DFT results

LuPt2B (space group P6222) by PBEsol => cell volume per atom 15.5 Å3/atom
LuUO₄ (space group I4₁/amd, tetragonal) by r2SCAN => maximum local moment m_max 0.90 Bohr magnetons, magnetization 0.16 T, energetic preference for ferromagnetism over the lowest-lying alternative ordering 3 meV per magnetic atom
CuCrO(PO₄) (space group C2/c, monoclinic) by r²SCANh => formation energy -2.08 eV per atom
Cs₂SrF₄ (space group Pbam, orthorhombic) by HSE06 => computed minimum direct band gap 7.62 eV
Ni₂BH (space group I4/mcm, tetragonal) by r2SCAN => cell volume per atom 7.0 Å3/atom
KMn₂GaO₆ (space group Cmcm, orthorhombic) by r²SCAN+U (remark: the magnetic order is undecided) => maximum local moment m_max 2.69 Bohr magnetons, magnetization 0.50 T, energetic preference for ferromagnetism over the lowest-lying alternative ordering 0.0 meV per magnetic atom
CaBe2Ge2-type YIr₂Si₂, compare: structure by PBEsol => V_PBEsol 16.35 Å3/atom, energy of formation ΔEf (GGA-PBEsol) -1.099 eV per atom [experimental value: volume 16.12 Å³/atom (293 K, diffraction)]
L21 Co₂CrGe by PBE => cell volume per atom 11.8 Å3/atom
MgTe (space group Pm-3n, cubic) by HSEsol => formation energy -0.91 eV per atom [experimental value: MgTe (P63mc): formation enthalpy -208 kJ/mol (powder, tabulated experimental enthalpy)]
monoclinic TlGaS2 (space group C2/c) by DD-RSH-CAM with spin-orbit coupling => offset of the lowest direct gap above the band gap calculated with DD-RSH-CAM 0.08 eV
LuThRh (space group Pnma) by r2SCAN => cell volume per atom 24.7 Å3/atom
CoMnSe₂ (space group R3m, rhombohedral) by r2SCAN => maximum local moment m_max 4.18 Bohr magnetons, magnetization 0.00 T, energetic preference for ferromagnetism over the lowest-lying alternative ordering -186 meV per magnetic atom
LuCr₂Si₂ (space group I4/mmm, tetragonal) by r2SCAN => modulus of rigidity 67 GPa, elastic modulus 166 GPa
CsFe₂Te₃ (space group Cmcm, orthorhombic) by r²SCAN+rVV10 => computed minimum direct band gap 0.90 eV
HoMnO3 (space group P63cm) by r2SCAN (remark: 4f moments left out; the magnetic order is undecided) => magnetic moment per atom 0.27 μ_B/atom
fresnoite-type K₂V₃O₈ by r²SCAN+rVV10 => modulus of rigidity 23 GPa, elastic modulus 58 GPa
N2O3 (space group P212121) by HSE06 => computed minimum direct band gap 2.68 eV
ScNiAl5Si3 (space group R3m) by r2SCAN => cell volume per atom 18.3 Å3/atom
inverse spinel CuFe₂O₄ (space group Imma, orthorhombic) by r2SCAN => magnetic moment per atom 0.14 μ_B/atom [experimental value: CuFe2O4 (spinel, Fd-3m): saturation moment per atom 0.186 μB (from saturation magnetisation)]
Mn2AlIrO6 (space group R3) by r²SCAN+U => magnetic moment per atom 0.80 μ_B/atom
BiAuSe₂ (space group P-3m1, trigonal) by HSEsol => computed minimum direct band gap 0.69 eV, density 9.76 g/cm3
Gd2FeC2Br (space group Amm2) by PBE => magnetic moment per atom 0.00 μ_B/atom
Pr5Th3S6 (space group R-3m) by r²SCAN+rVV10 => density 7.10 g/cm3, decomposition energy ΔEd (compound minus competing phases) 161 meV/atom, density of states at the Fermi level 0.93 per eV per atom
AgBiTe₂ (space group Fd-3m, cubic) by HSE06 => computed minimum direct band gap 1.18 eV [experimental value: AgBiTe2 (rocksalt (B1), Fm-3m): band gap 0.3 eV]